How well do first-principles methods describe Mg3Ni20B6 (Fm-3m)?

### Lattice constant a
| source | value | notes |
|---|---|---|
| GGA-PBE | 10.55 Å | calculated |
| GGA-PBEsol | 10.45 Å | calculated |
| measured | 10.569 Å | diffraction |

### Volume
| source | value | notes |
|---|---|---|
| r2SCAN meta-GGA | 9.88 Å³/atom | calculated |
| GGA-PBE | 10.12 Å³/atom | calculated |
| GGA-PBEsol | 9.83 Å³/atom | calculated |
| measured | 10.18 Å³/atom | diffraction |